At the DFT (r2SCAN) level, SbTeO5F in Imma shows a volume per atom of 16.5 A^3/atom.
According to DFT (r2SCAN), hexagonal SnMn4Sb3 in P63/mmc, no. 194 has a volume per atom of 21.4 A^3/atom.
According to r2SCAN+U, NiCrF5 in Immm has a volume per atom of 12.5 A^3/atom.
Experimentally, LiScSiO4 (Pnma) has a volume of 10.70 Å³/atom (diffraction). According to DFT (r2SCAN), LiScSiO4 in Pnma has a volume per atom of 10.7 A^3/atom.
At the r2SCAN+rVV10 level, monoclinic MoBr2F in C2/m, no. 12 shows a volume per atom of 23.1 A^3/atom.
In the lab, Ti3O5 (C2/m) shows a volume of 10.93 Å³/atom (diffraction). According to DFT (r2SCAN), monoclinic Ti3O5 in C2/m, no. 12 has a volume per atom of 10.8 A^3/atom.
According to r2SCAN+U+rVV10, monoclinic Sc2TeCl4 in C2/c, no. 15 (nonmagnetic calculation) has a volume per atom of 28.7 A^3/atom.
At the DFT (r2SCAN) level, RbSn2Ta3O10 in Amm2 shows a volume per atom of 15.0 A^3/atom.
According to DFT (r2SCAN), Y2O2S in Pnma has a volume per atom of 16.4 A^3/atom.
At the r2SCAN+rVV10 level, monoclinic CrBrCl in Cm, no. 8 shows a volume per atom of 24.4 A^3/atom.
At the r2SCAN+U level, cubic perovskite MnTlF3 shows a volume per atom of 15.3 A^3/atom.
In the lab, CuMgAs (P4/nmm) shows a volume of 16.31 Å³/atom (diffraction). According to DFT (r2SCAN), orthorhombic CuMgAs in Cmmm, no. 65 has a volume per atom of 18.0 A^3/atom.
At the r2SCAN+rVV10 level, orthorhombic TlFeAs in Pmm2, no. 25 shows a volume per atom of 21.4 A^3/atom.
According to DFT (PBE), SrZnSiO4 in P1 has a volume per atom of 14.1 A^3/atom.
Experiment gives Cs2O (R-3m) a volume of 33.10 Å³/atom (diffraction). At the DFT (PBE) level, rhombohedral Cs2O in R-3m, no. 166 shows a volume per atom of 39.7 A^3/atom.
At the r2SCAN+U level, Li3NiMn2O6 in C2 shows a volume per atom of 8.8 A^3/atom.
According to DFT (r2SCAN), tetragonal In4K in I4/mmm, no. 139 has a volume per atom of 29.9 A^3/atom.
At the HSEsol level, orthorhombic SnGe2Se6 in Fdd2, no. 43 shows a volume per atom of 30.3 A^3/atom.
Measurements on As (R-3m) find a volume of 21.52 Å³/atom (299 K, diffraction). At the r2SCAN+rVV10 level, rhombohedral As in R3, no. 146 shows a volume per atom of 22.4 A^3/atom.
At the DFT (PBE) level, monoclinic FeSO5H in C2/c, no. 15 shows a volume per atom of 11.4 A^3/atom.
According to r2SCAN+U, orthorhombic MnCaO2 in Pmmn, no. 59 has a volume per atom of 12.3 A^3/atom.
At the r2SCAN+U level, orthorhombic VLiO2 in Cmcm, no. 63 shows a volume per atom of 9.2 A^3/atom.
At the DFT (r2SCAN) level, trigonal Cs3AuC2N2 in P-3m1, no. 164 shows a volume per atom of 29.1 A^3/atom.
When WZnO4 (P2/c) is measured, the volume is 11.03 Å³/atom (diffraction). According to hybrid DFT (HSE06), cubic WZnO4 in F-43m, no. 216 has a volume per atom of 25.8 A^3/atom.